Within r2SCAN+U+rVV10, trigonal CoMoF₇ (cobalt molybdenum fluoride) in P3̄ is found to have a volume per atom of 12.9 Å^3/atom.

Li4InO2 in P-3m1 was studied in r²SCAN, where its volume per atom equals 10.7 Å^3/atom.

Within r²SCAN, monoclinic Ta-Fe-Al compound TaFeAl₂ in C2/m is found to have a volume per atom of 14.3 Å^3/atom.

orthorhombic CoBr₂ (cobalt bromide) in Pna2₁ was studied in r2SCAN+rVV10, where its volume per atom equals 28.1 Å^3/atom.

Within r2SCAN+rVV10, triclinic ZrCO₄ in P1̄ is found to have a volume per atom of 12.4 Å^3/atom.

Within PBEsol, tetragonal Ca₅PtSi₂ (calcium platinum silicide) in I4/mcm is found to have a volume per atom of 24.4 Å^3/atom.

Within r²SCAN, hexagonal Zr₃TiN₅ (zirconium titanium nitride) in P6₃/mmc is found to have a volume per atom of 12.2 Å^3/atom.

monoclinic LuSbO₄ in P2/c was studied in r²SCAN, where its volume per atom equals 12.4 Å^3/atom.

monoclinic Fe₅O₈ (iron oxide) in P2₁/c was studied in r2SCAN+U, where its volume per atom equals 10.1 Å^3/atom.

rhombohedral Ca₃LaAs₃ (calcium lanthanum arsenide) in R3c was studied in r²SCAN, where its volume per atom equals 26.5 Å^3/atom.

Ni2Pd3 in R-3m was studied in r²SCAN, where its volume per atom equals 13.6 Å^3/atom.

Within r²SCAN, tetragonal TiCrSi₂ (titanium chromium silicide) in P4/mmm is found to have a volume per atom of 13.3 Å^3/atom.

Within r2SCAN+rVV10, monoclinic SiS in C2/c is found to have a volume per atom of 21.6 Å^3/atom.

tetragonal Zn₃MoO₆ (zinc molybdenum oxide) in P4̄2₁m was studied in r²SCAN, where its volume per atom equals 11.4 Å^3/atom.

NiSi2S5 in Pnma was studied in r2SCAN+rVV10, where its volume per atom equals 20.1 Å^3/atom.

Within r²SCAN, monoclinic BaCdAlF₇ (barium cadmium aluminum fluoride) in P2₁/c is found to have a volume per atom of 13.4 Å^3/atom.

Within r²SCAN, tetragonal AlTi₂N₃ (aluminum titanium nitride) in P4/mmm is found to have a volume per atom of 9.2 Å^3/atom.

Within vdW-DF-cx, triclinic Tl₄Sb₄TeS₇ in P1 is found to have a volume per atom of 27.1 Å^3/atom.

Within r²SCAN, monoclinic Sr₂CoSe₄ (strontium cobalt selenide) in Pc is found to have a volume per atom of 26.2 Å^3/atom.

orthorhombic Fr₅BiH₂ (francium bismuth hydride) in Cmmm was studied in r2SCAN+rVV10, where its volume per atom equals 43.7 Å^3/atom.

Within r2SCAN+rVV10, orthorhombic NiCoSnS₄ (nickel cobalt tin sulfide) in Pnma is found to have a volume per atom of 16.2 Å^3/atom.

Within r2SCAN+rVV10, triclinic CsCeBO₃F₂ in P1̄ is found to have a volume per atom of 17.9 Å^3/atom.

Within r2SCAN+rVV10, monoclinic TiGaAsO₆ in Pc is found to have a volume per atom of 9.7 Å^3/atom.

Within r²SCAN, hexagonal SrRuO₅ (strontium ruthenium oxide) in P6₄22 is found to have a volume per atom of 17.0 Å^3/atom.

trigonal Cr₂WSe₅ (chromium tungsten selenide) in P312 was studied in r2SCAN+rVV10, where its volume per atom equals 21.2 Å^3/atom.

Within r2SCAN+rVV10, AgBiRuO4 in Pnma is found to have a volume per atom of 12.9 Å^3/atom.

monoclinic TiTa₃N₆ (titanium tantalum nitride) in C2/m was studied in r²SCAN, where its volume per atom equals 12.1 Å^3/atom.

Within r2SCANh, rhombohedral PbTa₄O₁₁ (lead tantalum oxide) in R32 is found to have a volume per atom of 12.9 Å^3/atom. In experiments on PbTa4O11 (R3), the volume is 12.94 Å³/atom (diffraction).

Within r2SCAN+rVV10, triclinic SnSe₇ (tin selenide) in P1 is found to have a volume per atom of 30.2 Å^3/atom.

Within r²SCAN, tetragonal BaMnO₂ (barium manganese oxide) in I4̄2d is found to have a volume per atom of 16.5 Å^3/atom.

Within r²SCAN, triclinic TiAl₃O₅N in P1 is found to have a volume per atom of 9.1 Å^3/atom.

tetragonal SnCF₈ in P4̄2m was studied in r2SCAN+rVV10, where its volume per atom equals 11.5 Å^3/atom.